First-principles data

B₃AlP₃As (No. 38) | HSE06 | volume: 14.3 Å³ per atom
BaMgAg2Au (Imm2) | HISS | volume: 25.7 Å³ per atom
pyrophanite (MnTiO3) (R-3) | HSE06 | volume: 10.8 Å³ per atom [observed: volume 10.89 Å³/atom (diffraction)]
Ca₄SeSF₄ (No. 65) | r2SCAN+SOC | volume: 17.0 Å³ per atom
KBr₂Cl (No. 166) | PBEsol | volume: 44.9 Å³ per atom
magnesium cyanamide (No. 166), +1% (112̄0) biaxial strain | HSE06 | volume: 11.0 Å³ per atom
Rb₂MgICl₃ (No. 71) | r²SCAN | volume: 34.0 Å³ per atom
KNaCd2BiAs (Imm2) | r²SCAN | volume: 29.1 Å³ per atom